r2SCAN run on Mo4P3Se (space group P-6m2) finished: V/N = 15.0 Å^3/atom
r2SCAN run on sulvanite-type copper tantalum telluride (remark: without LO-TO splitting) finished: top zone-centre optical mode = 225 cm^-1
r2SCAN run on tetragonal YBe₂Ge₂ (space group I4/mmm, no. 139) finished: V/N = 15.7 Å^3/atom
r2SCAN+rVV10, from the Fermi surface run on orthorhombic Pd₃S (space group Cmcm, no. 63) finished: directionally averaged Drude plasma energy = 2.71 eV
r2SCAN run on cubic Pa₃P₄ (space group I-43d, no. 220) (remark: the magnetic order is undecided) finished: net magnetization = 0.00 μB per atom
r2SCAN with independent particles and HSE06's gap, at 589 nm run on CsSbF6 (space group R-3), gap: HSE06, wavelength: 589, thickness: 500 finished: sub-direct-gap refractive index n(589 nm) = 1.45, double refraction at 589 nm (if that is longer than the direct-gap wavelength) = 0.008
PBEsol run on hexagonal SrPd₂Cu₃ (space group P6/mmm, no. 191) finished: net magnetization = 0.00 μB per atom
r2SCAN run on orthorhombic Zr₂NiN (space group Cmcm, no. 63) finished: E_f = -1.11 eV atom⁻¹
r2SCAN+rVV10 run on cubic La₃AlCl₃ (space group Pm-3m, no. 221) finished: E_f = -1.79 eV atom⁻¹
r2SCAN+rVV10 run on monoclinic Rb₂GeS₃ (space group C2/m, no. 12) finished: ρ = 3.14 g/cm3, energy relative to the most stable decomposition products = -28 meV per atom, E_coh per atom = 3.62 eV atom⁻¹
HSE06 run on triclinic PdSCl₂ (space group P-1, no. 2) finished: calculated lowest direct bandgap = 2.61 eV
Boltzmann equation in PET-MAD, on a structure that the potential relaxed and DFT didn't run on CaBeF4 (space group I41/a), temperature: 300 finished: mean lattice thermal conductivity κ_L at 300 K (BTE, machine learning potential) = 5.15 W/mK, lattice thermal conductivity (LTC) along the highest-LTC direction, MLFF-based BTE, 300 K = 5.85 W/mK, smallest principal value of the MLIP-based BTE lattice thermal conductivity tensor at 300 K = 3.75 W/mK, κ_ph anisotropy ratio (max/min, 300 K, MLFF + BTE) = 1.56, orientation-averaged phonon thermal conductivity at 300 K excluding phonon-isotope scattering (BTE with MLIP force constants) = 5.16 W/mK, mean relative phonon linewidth at 300 K (BTE, machine-learning potential) = 2.1 %
r2SCAN run on tetragonal AcTcSi (space group P4/nmm, no. 129) finished: resistivity ρ at 300 K = 77.5 micro-ohm cm
r2SCAN+D4 run on LiTe2Cl3 (space group C2/m) (remark: without LO-TO splitting) finished: top zone-centre optical mode = 349 cm^-1
HSE06 run on LaTaO4 (space group C2/c) finished: calculated bandgap energy = 5.69 eV
PBEsol run on tetragonal SrPd₂Tl₂ (space group I4/mmm, no. 139) finished: V/N = 24.6 Å^3/atom
r2SCAN run on cubic Li₂SrPb (space group Fm-3m, no. 225) finished: E_f = -0.51 eV atom⁻¹
DD-r2SCANH run on Li2Ca4Si2O9 (space group I-42m) finished: DD-r²SCANH direct–fundamental gap difference E_g,dir − E_g = 0.00 eV
r2SCAN run on tetragonal MgAl₂SnAs₄ (space group I-4, no. 82) finished: ρ = 4.12 g/cm3, energy relative to the most stable decomposition products = 12 meV per atom, E_coh per atom = 3.46 eV atom⁻¹
HSE06 run on monoclinic InGa₂AsP₂ (space group Cm, no. 8) finished: calculated bandgap energy = 1.76 eV
r2SCAN+rVV10 run on trigonal InGeI₄F₂ (space group P3, no. 143) finished: calculated lowest direct bandgap = 2.02 eV
r2SCAN run on trigonal HfNb₃GaC₃ (space group P3m1, no. 156) finished: E_f = -0.77 eV atom⁻¹
PBEsol run on rhombohedral ScZrB₂C (space group R3m, no. 160) finished: ρ_ph(300 K) along the most conductive axis = 14.67 micro-ohm cm, maximum-to-minimum directional resistivity ratio = 1.22, phonon-limited electrical resistivity at 77 K from the Ziman formula = 0.64 micro-ohm cm, temperature coefficient of the phonon-limited resistivity at 300 K = 0.53 % per K, τ_Drude(300 K) = 15.9 fs, unscreened plasma energy ħω_p calculated with the PBEsol functional = 4.44 eV
r2SCAN run on tetragonal sodium hydrogen difluoride (space group I4/mcm, no. 140) finished: E_f = -2.37 eV atom⁻¹ [expt.: NaHF2 (R-3m): formation enthalpy = -920.5 kJ/mol (298.15 K, evaluated thermochemical table)]